Calculated properties

crystal	space group	method	calculated smallest valence-to-conduction band gap at the same k-point [eV]	measured
Ga2TeSe	No. 187	r²SCAN+rVV10	0.475	GaTe0.5Se0.5 (alloy, monoclinic, C2/m): band gap 1.8 eV (nanostructure, photoluminescence)